Simulation summary

compound  space group  experiment  functional  result
C12H26Br2CaN6O8  P-1  -  r²SCAN+rVV10  Br NQCC (absolute value) 37.4 MHz; frequency of the uppermost Br NQR line 19.7 MHz
tetragonal Ca1 Ge2 Mg1 Pd1  No. 119  -  r2SCAN  Mg NQCC (absolute value) 0.949 MHz; frequency of the uppermost Mg NQR line 0.285 MHz; electric field gradient Vzz at Pd -0.92 ×10²¹ V/m²; EFG asymmetry parameter η at the Pd site 0.00; Pd NQCC (absolute value) 14.6 MHz; frequency of the uppermost Pd NQR line 4.39 MHz
tetragonal Nb1 Te1 Ti2  No. 123  -  r2SCAN  Nb NQCC (absolute value) 121 MHz; frequency of the uppermost Nb NQR line 20.1 MHz; electric field gradient Vzz at Te 11.0 ×10²¹ V/m²; EFG asymmetry parameter η at the Te site 0.00
hexagonal Li1 P1 Sr1  No. 187  -  r2SCAN  Sr NQCC (absolute value) 34.9 MHz; frequency of the uppermost Sr NQR line 5.81 MHz; electric field gradient Vzz at P 1.23 ×10²¹ V/m²; EFG asymmetry parameter η at the P site 0.00
tetragonal Br2 La1 O2 Pu1  No. 99  -  r²SCAN+rVV10  O NQCC (absolute value) 0.784 MHz; frequency of the uppermost O NQR line 0.229 MHz
Rb2ReBr2Cl4  I4/mmm  -  r²SCAN+rVV10  Re NQCC (absolute value) 343 MHz; frequency of the uppermost Re NQR line 103 MHz; electric field gradient Vzz at Br 31.3 ×10²¹ V/m²; EFG asymmetry parameter η at the Br site 0.00; Br NQCC (absolute value) 234 MHz; frequency of the uppermost Br NQR line 117 MHz
trigonal Co1 Gd1 O6 Te1  No. 163  -  r²SCAN+U  Co NQCC (absolute value) 0.262 MHz; frequency of the uppermost Co NQR line 0.056 MHz; electric field gradient Vzz at Te 3.99 ×10²¹ V/m²; EFG asymmetry parameter η at the Te site 0.00; electric field gradient Vzz at O -9.92 ×10²¹ V/m²; EFG asymmetry parameter η at the O site 0.85
Cr2MnRh6  C2/m  -  r2SCAN  Mn NQCC (absolute value) 12.5 MHz; frequency of the uppermost Mn NQR line 3.74 MHz
monoclinic Ba2 Pd6 Sb1 Te1  No. 12  -  r2SCAN  Sb NQCC (absolute value) 75.5 MHz; frequency of the uppermost Sb NQR line 22.0 MHz; electric field gradient Vzz at Te 17.1 ×10²¹ V/m²; EFG asymmetry parameter η at the Te site 0.65
hexagonal vanadium diboride  -  quadrupole coupling 0.4 MHz (for B, for ¹¹B, by nuclear magnetic resonance)  r2SCAN  B NQCC (absolute value) 0.285 MHz; frequency of the uppermost B NQR line 0.142 MHz
hexagonal Ga3 Ni1 Pd2 Sc3  No. 189  -  r2SCAN  Ni NQCC (absolute value) 16.5 MHz; frequency of the uppermost Ni NQR line 8.25 MHz; electric field gradient Vzz at Pd 16.0 ×10²¹ V/m²; EFG asymmetry parameter η at the Pd site 0.00; Pd NQCC (absolute value) 255 MHz; frequency of the uppermost Pd NQR line 76.6 MHz
trigonal Fe1 O6 Sb1 Y1  No. 149  -  r²SCAN+U  Sb NQCC (absolute value) 100 MHz; frequency of the uppermost Sb NQR line 30.0 MHz; electric field gradient Vzz at O -9.19 ×10²¹ V/m²; EFG asymmetry parameter η at the O site 0.62; O NQCC (absolute value) 5.69 MHz; frequency of the uppermost O NQR line 1.60 MHz
tetragonal Ca2 In2 N1 Sr2  No. 141  -  r2SCAN  Ca NQCC (absolute value) 5.08 MHz; frequency of the uppermost Ca NQR line 1.08 MHz; electric field gradient Vzz at In -4.52 ×10²¹ V/m²; EFG asymmetry parameter η at the In site 0.89; In NQCC (absolute value) 84.4 MHz; frequency of the uppermost In NQR line 13.1 MHz
CuZrNS  R-3m  -  r2SCAN  Zr NQCC (absolute value) 15.7 MHz; frequency of the uppermost Zr NQR line 4.72 MHz; electric field gradient Vzz at N -0.85 ×10²¹ V/m²; EFG asymmetry parameter η at the N site 0.00; N NQCC (absolute value) 0.418 MHz; frequency of the uppermost N NQR line 0.313 MHz
orthorhombic Mg2 Rh1 Sr1  No. 63  -  r2SCAN  Mg NQCC (absolute value) 7.02 MHz; frequency of the uppermost Mg NQR line 2.04 MHz; electric field gradient Vzz at Rh -1.39 ×10²¹ V/m²; EFG asymmetry parameter η at the Rh site 0.63
YbBrCl2  C2/m  -  r²SCAN+rVV10  Cl NQCC (absolute value) 9.54 MHz; frequency of the uppermost Cl NQR line 4.78 MHz
monoclinic Al2 Ge1 H2 O6  No. 15  -  r2SCAN  Ge NQCC (absolute value) 24.4 MHz; frequency of the uppermost Ge NQR line 4.05 MHz; electric field gradient Vzz at H 4.06 ×10²¹ V/m²; EFG asymmetry parameter η at the H site 0.07; H NQCC (absolute value) 0.281 MHz; frequency of the uppermost H NQR line 0.216 MHz
cubic Al2 Ir1 N1 Ti3  No. 227  -  r2SCAN  Al NQCC (absolute value) 2.03 MHz; frequency of the uppermost Al NQR line 0.610 MHz; electric field gradient Vzz at N -0.50 ×10²¹ V/m²; EFG asymmetry parameter η at the N site 0.00; N NQCC (absolute value) 0.246 MHz; frequency of the uppermost N NQR line 0.184 MHz
tetragonal Ag2 Ba1 Ge1 S4  No. 121  -  r2SCAN  S NQCC (absolute value) 21.1 MHz; frequency of the uppermost S NQR line 11.3 MHz
CaLa2ZrO6  R-3  -  r2SCAN  La NQCC (absolute value) 109 MHz; frequency of the uppermost La NQR line 23.4 MHz; electric field gradient Vzz at Zr -1.88 ×10²¹ V/m²; EFG asymmetry parameter η at the Zr site 0.00; Zr NQCC (absolute value) 8.01 MHz; frequency of the uppermost Zr NQR line 2.40 MHz
triclinic C₁₃H₂₀BNO₂  No. 2  -  r²SCAN+rVV10  N NQCC (absolute value) 2.52 MHz; frequency of the uppermost N NQR line 2.23 MHz
tetragonal Ca2 Ir1 N1 Pt1  No. 123  -  r2SCAN  N NQCC (absolute value) 2.12 MHz; frequency of the uppermost N NQR line 1.59 MHz
orthorhombic potassium calcium trichloride  No. 63  -  r²SCAN+rVV10  Ca NQCC (absolute value) 0.896 MHz; frequency of the uppermost Ca NQR line 0.187 MHz
tetragonal Ca3 Mg2 Zn1  No. 123  -  r2SCAN  Zn NQCC (absolute value) 0.200 MHz; frequency of the uppermost Zn NQR line 0.060 MHz